First-principles data

Task: estimate the DFT (PBEsol) result for NiRu₂ in C2/m (-1.5% biaxial strain in the (001) plane).
Answer: cell parameter a 9.338 angstrom, unit-cell parameter b 2.622 angstrom, unit-cell edge length c 6.199 angstrom, volumetric mass density 11.77 g/cm3, avg. NN distance rNN 2.529 angstrom and shortest center-to-vertex distance in the Ru coordination polyhedron 2.531 angstrom

Task: estimate the DFT (PBEsol) result for Ni₂MnFe₂ in R3̄m (remark: doubtful).
Answer: net spin moment 0.58 μB/atom

Q: What does MACE-MPA-0 (machine-learned potential) give for WHfO₄ in C2/m (remark: doubtful: it relaxed to a cell whose proportions differ from the given one's by over 8%; without LO-TO splitting)?
A: The ω_max(Γ) is 620 1/cm.

Q: What does PBE+D3(BJ) give for Bi2Pd in I4/mmm (+1.2% biaxial strain in the (001) plane)?
A: The mean atomic volume is 24.3 A^3/atom.
Experimentally, unstrained Bi2Pd (I4/mmm) has a volume of 24.46 Å³/atom (diffraction).

Task: estimate the MACE-MPA-0 (machine-learned potential) result for OsCaS₃ in Pm3̄m.
Answer: formation energy -0.40 eV atom⁻¹

Q: What does DFT (PBEsol) give for TiCo2Al in P4/mmm (+3% biaxial strain in the (110) plane)?
A: The net spin moment is 0.17 μB/atom.
Experimentally, unstrained TiCo2Al (L2_1, Fm-3m) has a saturation moment per atom of 0.177 μB.

Task: estimate the PET-OMat-S (machine-learned potential) result for PbGeBr₄ in C2/m (remark: without LO-TO splitting).
Answer: ω_max(Γ) 114 1/cm

Q: What does CHGNet 0.3.0 (machine-learned potential) give for Pd₄S₅F₃ in Imm2 (at 12 GPa)?
A: The mean atomic volume is 15.2 A^3/atom.

Q: What does PET-OMat-S (machine-learned potential) give for AlBNAs in R3m?
A: The incompressibility is 143 GPa.

Task: estimate the HSE06@PBE result for an atomically thin sheet of Pb₃CdO₄ (+1.6% biaxial strain in its plane).
Answer: calculated smallest valence-to-conduction band gap at the same k-point 2.616 eV

Task: estimate the DFT (PBEsol) result for Al₂BiLaO₆ in R32 (+3% biaxial strain in the (0001) plane, other dimensions held).
Answer: avg. NN distance rNN 2.053 angstrom, shortest center-to-vertex distance in the O coordination polyhedron 1.949 angstrom and longest O–X distance (X = first-shell neighbor) 1.965 angstrom

Task: estimate the Tersoff (force field) result for SiO₂ in P6₃22 (at 4 GPa) (remark: without LO-TO splitting).
Answer: ω_max(Γ) 1291 1/cm
When SiO2 (rutile (stishovite), P42/mnm) at ambient pressure is measured, the highest zone-centre phonon is 967 cm⁻¹ (Raman scattering).

Q: What does vdW-DF-cx give for A15 AuTa₃ in Pm3̄n?
A: The mean atomic volume is 17.5 A^3/atom.
In the lab, it shows a volume of 17.78 Å³/atom (diffraction).

Q: What does MACE-MPA-0 (machine-learned potential) give for ScSi2NbO8 in I-4m2?
A: The lowest q = 0 optical phonon frequency ν_opt (minus sign if imaginary) is 144.7 1/cm.

Task: estimate the rev-vdW-DF2 result for Si₃GeSn₂ in P3m1.
Answer: formation energy 0.12 eV atom⁻¹

Task: estimate the r2SCAN meta-GGA result for Ta₃CN₂ in R32.
Answer: average DOS within approximately ±0.2 eV of the Fermi level 0.435 states/eV per atom

Task: estimate the DFT (PBEsol) result for Co₇Ta₃W₃ in R3m.
Answer: calculated energy band gap 0.00 eV

Task: estimate the MACE-MPA-0+D3(BJ) (machine-learned potential) result for rhombohedral NbKO₃.
Answer: total energy with respect to the P4mm structure -1.33 meV/atom

Q: What does DFT (PBE) give for Si₇C in P3m1?
A: The calculated energy band gap is 0.00 eV.

Task: estimate the r2SCAN meta-GGA result for Ni₂Ge in P6₃/mmc (at 1.5 GPa).
Answer: cell parameter a 3.972 angstrom, unit-cell edge length c 5.019 angstrom, volumetric mass density 9.204 g/cm3, avg. NN distance rNN 2.365 angstrom, shortest center-to-vertex distance in the Ni coordination polyhedron 2.293 angstrom and longest Ni–X distance (X = first-shell neighbor) 2.614 angstrom
In the lab, Ni2Ge (NiAs type, P63/mmc) at ambient pressure shows a = 3.95, c = 5.04 Å.

Task: estimate the rev-vdW-DF2 result for VMnFe4 in P-6m2 (remark: doubtful: it includes the strain energy of another functional's geometry).
Answer: formation energy 0.01 eV atom⁻¹

Task: estimate the DFT (PBEsol) result for Pb₅C₄Ge in R3m.
Answer: mean atomic volume 20.7 A^3/atom

Q: What does DFT-LDA give for Co₃Rh₃MoTi in P4mm?
A: The average DOS within approximately ±0.2 eV of the Fermi level is 0.823 states/eV per atom.

Task: estimate the DFT (PBE) result for Ni (-0.5% biaxial strain in the (111) plane).
Answer: calculated energy band gap 0.00 eV
In the lab, unstrained Ni (Fm-3m) shows a band gap of 0 eV (a metal, no gap).

Task: estimate the PET-OMAD-S (machine-learned potential) result for Hg₄Te₃Se in P4̄3m (+1.6% uniaxial strain along [110]).
Answer: mean atomic volume 33.2 A^3/atom

Task: estimate the DFT (PBE) result for AlGa₅N₆ in Cm (+4.5% biaxial strain in the (100) plane).
Answer: hole effective mass mh* harmonically averaged over directions 0.376 m_e, energy relative to the unstrained structure 49.72 meV/atom and direction-averaged in-plane stress σip (positive for tension) 14.50 GPa

Q: What does r2SCAN meta-GGA give for tetragonal TiBaO₃ in P4mm (-0.8% biaxial strain in the (110) plane)?
A: The cell parameter a is 3.974 angstrom, the volumetric mass density is 6.055 g/cm3, the avg. NN distance rNN is 2.097 angstrom and the out-of-plane strain normal to (110) is 0.414 %.
Experimentally, unstrained TiBaO3 (P4mm) has a = 3.99 Å and a density of 6.017 g/cm³ (theoretical (fully dense) density).

Task: estimate the DFT (PBE) result for Co₉ErSi₄ in I4/mcm.
Answer: mean atomic volume 12.0 A^3/atom

Q: What does PET-OMAD-S (machine-learned potential) give for ReWTaP₃ in Cm?
A: The lowest q = 0 optical phonon frequency ν_opt (minus sign if imaginary) is 105.5 1/cm.

Q: What does DFT (PBEsol) give for Mo3Al in Fm-3m (on the lattice of Cu3Al)?
A: The avg. NN distance rNN is 2.506 angstrom and the average distance from the Mo site to its 8 nearest neighbors is 2.506 angstrom.

Q: What does PBE+D3 give for Al₃As₂P in P3m1?
A: The formation energy is -0.54 eV atom⁻¹.

Task: estimate the HSE03 result for ZnBaOSe in Pm (-3% biaxial strain in the (001) plane).
Answer: calculated energy band gap 1.49 eV